Calculated properties

formula, symmetry, method, E_g (r2SCAN+SOC) [eV], lab value
cesium monosilicide, I41/acd, r²SCAN + spin-orbit coupling, 1.42, -
NbRbOI4, C2, r²SCAN + spin-orbit coupling, 0.92, -
GaAl3N4, Pm, r²SCAN + spin-orbit coupling, 4.14, "Al0.75Ga0.25N (alloy, wurtzite, P63mc): band gap 5.25 eV (film, 300 K, deep-UV photoluminescence)"
BaGeO2(OH)2, Cc, r²SCAN + spin-orbit coupling, 4.71, -
barium oxalate, P-1, r²SCAN + spin-orbit coupling, 3.61, -
TiK2Sb2Se6, C2/m, r²SCAN + spin-orbit coupling, 0.56, -
NH4ScAs2O7, P21/c, r²SCAN + spin-orbit coupling, 4.67, -
CH2N4, P1, r²SCAN + spin-orbit coupling, 5.47, -